Simulation summary

PET-MAD-S 1.6 (machine-learned potential) gives the (111) surface of Ca2OsH6 (space group Fm-3m) (12.4 Å film) a surface energy γ of 0.64 J m⁻². PBEsol gives niccolite (NiAs) (remark: doubtful) an average electron speed at the Fermi level of 5.188 10⁵ m/s. GFN1-xTB (tight binding) predicts that P substituting for Sn in SnGe5Si2 (space group P3m1) (1 in 4) has an electronic DOS in a window of about ±0.4 eV centered on the Fermi energy of 0.154 states/eV per atom. PBE+D3(BJ) gives an isolated sheet of In₂SeS (space group #160) (2L) (remark: doubtful) a conduction band minimum below the vacuum level of 4.85 eV. PBE predicts that Ga₃AlPAs₃ (space group #8) has an a-axis length of 13.33 Å, a unit cell dimension b of 4.022 Å, a lattice constant c of 6.961 Å and a lattice angle β of the conventional cell of 100.1 deg. LDA gives CsLaSi₄ (space group #20) an electronic DOS in a window of about ±0.4 eV centered on the Fermi energy of 0.339 states/eV per atom. Experimentally, CsH (Fm-3m) has a volume of 32.40 Å³/atom (diffraction). PBEsol predicts that rock-salt CsH (space group #225) has a cell volume per atom of 30.6 Å^3/atom. PBE+D3(BJ) gives a neutral bismuth vacancy defect (site 3 of 3) in Bi₃SbSTe₅ (space group #1) (30-atom supercell, elemental reference states) a formation enthalpy of 2.28 eV.